formula  space group  case  functional  result  experiment
AlGaO3  C2/c  +0.8% biaxial strain in the (001) plane  PET-OMAD-S (machine-learned potential)  strain-induced change in total energy 1.273 meV/atom; mean in-plane stress σ_∥ (positive = tensile) 2.542 GPa  -
AgGaS₂ (AGS)  #156  -3% uniaxial deformation along [112̄0]  hybrid DFT (HSE06)  calculated minimum vertical band gap 1.703 eV; hole conductivity effective mass (directional harmonic mean) 0.679 m_0; strain-induced change in total energy -4.866 meV/atom; axial stress under uniaxial loading (tensile positive) -0.274 GPa  unstrained AgGaS2 (I-42d): band gap 2.58 eV